rock-salt InN (Fm-3m), on the lattice of ScN
functional: DFT (PBE)
calculated energy gap: 0.7 eV
measured: InN (phase not stated): band gap 0.7 eV (298 K, low doping, approximate)

tetragonal Cs3PtF5 (No. 127)
functional: DFT (r2SCAN)
calculated minimum vertical band gap: 3.264 eV

hexagonal Ca3Ni8Al4 (No. 186)
functional: DFT (PBE)
a-axis length: 8.583 Å
unit-cell parameter c: 7.286 Å

HgMg2Te3 (P3m1)
functional: mBJ
CBM effective mass: 0.14 mₑ

SnO, sheet, +1% uniaxial strain along a shortest lattice vector
functional: DFT (PBE)
elastic strain energy: 0.010 meV per atom
σ_2D (uniaxial, tensile positive): -0.037 N/m

GeS, two-dimensional crystal
functional: HSE06@PBE
calculated minimum vertical band gap: 2.605 eV

Bi7As3 (Cm)
functional: DFT (PBE)
minimum first-shell distance around Bi: 2.818 Å
longest Bi bond length in the first coordination shell: 3.593 Å

orthorhombic MoWO5 (No. 38)
functional: PET-OMat-S (machine-learned potential)
modulus of rigidity (Hill average): 77.01 GPa
Young's modulus E in the Hill approximation: 201.5 GPa

orthorhombic ZnTiO2Cl2 (No. 25)
functional: vdW-DF-cx
CBM effective mass: 1.05 mₑ

Sn4GeSi3 (R3m), -1% biaxial strain in the (0001) plane
functional: DFT (PBEsol)
average DOS within approximately ±0.2 eV of the Fermi level: 0.248 states/eV per atom
elastic strain energy: 1.457 meV per atom
direction-averaged in-plane stress σ_ip (positive for tension): -0.922 GPa

V3WS4Se4 (P-6m2)
functional: DFT (LDA)
net magnetic moment μ: 0.1 μ_B/atom

monoclinic HfTiO4 (No. 12), +4.5% biaxial strain in the (001) plane
functional: DFT (PBEsol)
volume per atom: 14 Å³/atom

orthorhombic NiGe, -1% uniaxial strain along [001]
functional: DFT (LDA)
volume per atom: 13 Å³/atom
measured: unstrained NiGe (Pnma): volume 13.40 Å³/atom (diffraction)

Sn9Ge3O16 (C222), on the lattice of Sn9Pb3O16
functional: DFT (PBEsol)
calculated energy gap: 1.2 eV

tetragonal Ti3Ga (No. 139)
functional: DFT (LDA)
volume per atom: 15 Å³/atom
measured: Ti3Ga (P63/mmc): volume 16.54 Å³/atom (diffraction)

rhombohedral AgNa3O2 (No. 166)
functional: MACE-MPA-0+D3(BJ) (machine-learned potential)
volume per atom: 20 Å³/atom
measured: AgNa3O2 (Ibam): volume 14.68 Å³/atom (diffraction)